Q: What does GFN1-xTB (tight binding) give for hexagonal-diamond Ge (P63/mmc, no. 194) (+2.4% biaxial strain in the (11-20) plane) (remark: without LO-TO splitting)?
A: The highest-frequency Γ mode without LO–TO splitting is 227 cm-1.
Experiment gives unstrained Ge (4-layer polytype, P63/mmc) a highest zone-centre phonon of 299 cm⁻¹ (powder, Raman).

Q: What does WC give for Ba2CsF5 (I4/mmm, no. 139) (remark: without LO-TO splitting)?
A: The highest-frequency Γ mode without LO–TO splitting is 341 cm-1.